α-VSr2O4 was studied in DFT (PBE), where its energy of formation equals -2.75 eV per atom.
Within r2SCAN meta-GGA, Mg2Zr7Pt [P4/mmm] is found to have an energy of formation of -0.21 eV per atom.
MoLa2O6 [I-42m] was studied in HSE06 hybrid DFT, where its theoretical least direct gap equals 5.15 eV. Experiment gives MoLa2O6 (I-42m) a band gap of 3.65 eV (powder, absorption edge from reflection spectrum).
RhCoO2 [R-3m] was studied in r2SCAN meta-GGA, where its bulk modulus equals 255 GPa.
SbOF [Pca21] was studied in r2SCAN meta-GGA, where its net moment equals 0.00 μB per atom.
NiNa2IO6 [P21/c] was studied in r2SCAN+U, where its net moment equals 0.10 μB per atom.
Within r2SCAN+U, MnSiF6 [R-3] is found to have a volume of 11.9 Å³ per atom.
Au2Rb4Te [I4/mmm] was studied in r2SCAN meta-GGA, where its net moment equals 0.00 μB per atom.
Within HSE06+D3, α-PdCl2 is found to have a theoretical least direct gap of 2.89 eV, a density of 4.33 g/cm³ and an energy above competing phases of 18 meV/atom. As measured, it has a density of 4 g/cm³ (rhombic).
Within r2SCAN meta-GGA, CrPdS2 [R-3m] is found to have a net moment of 0.00 μB per atom.
Within r2SCAN meta-GGA, Re2Lu5O12 [C2/m] is found to have a density of 10.08 g/cm³, an energy above competing phases of -26 meV/atom and a cohesive energy of 6.88 eV/atom.
Within r2SCAN+U, MoTaCaO6 [P21] is found to have an energy of formation of -2.83 eV per atom.
U2SiB [Pmn21] was studied in r2SCAN meta-GGA, where its energy of formation equals -0.28 eV per atom.
Within r2SCAN+rVV10, BiBaO2Cl [Cmmm] is found to have a net moment of 0.00 μB per atom.
Within HSE06 hybrid DFT, cristobalite-type GaPO4 [C2221] is found to have a net moment of 0.00 μB per atom.
Within r2SCAN+D4, SbPO4 [P21/m] is found to have a net moment of 0.00 μB per atom.
Within HSE06 hybrid DFT, ZnZrB2O6 [R-3] is found to have a theoretical band gap of 5.95 eV.
Within r2SCAN meta-GGA, TaWB6 [P63/mmc] is found to have an energy of formation of -0.39 eV per atom.
Within r2SCAN+U, MnB2O4 [Ama2] is found to have a density of 3.95 g/cm³.
AlAuMn2Ti2 [C2/m] was studied in r2SCAN meta-GGA, where its net moment equals 0.63 μB per atom.
Within r2SCAN meta-GGA, Na7K5O6 [P1] is found to have a density of 2.41 g/cm³, an energy above competing phases of 49 meV/atom and a cohesive energy of 2.83 eV/atom.
HfB [Pbam] was studied in DFT (PBE), where its density equals 11.95 g/cm³, its energy above competing phases equals 28 meV/atom, its cohesive energy equals 7.06 eV/atom and its states at Fermi level equals 0.49 per eV per atom. When HfB (cubic B1, Fm-3m) is measured, the density is 12.8 g/cm³ (theoretical, from lattice).
Within r2SCAN+rVV10, Eu2PO3N [C2/m] is found to have a density of 7.10 g/cm³, an energy above competing phases of 31 meV/atom and a cohesive energy of 5.72 eV/atom.
Within r2SCAN meta-GGA, CuMnLiGe [F-43m] is found to have a theoretical least direct gap of 0.35 eV.